| compound | symmetry | case | method | calculated smallest direct gap [eV] | lab value |
|---|---|---|---|---|---|
| Cu1 S2 Sc1 | P3m1, No. 156 | - | GW (G0W0@PBE) | 2.594 | smallest direct gap 2.3 eV (optical absorption) |
| Pb1 S2 Zn1 | P3m1, No. 156 | on the lattice of HgZnS2 | DFT-r2SCAN | 1.270 | - |
| HfGeZr2O8 | P-42m | - | PBE0@PBE | 6.604 | - |
| La1 O7 Si2 Y1 | C2, No. 5 | on the lattice of YLuSi2O7 | HSEsol | 6.788 | - |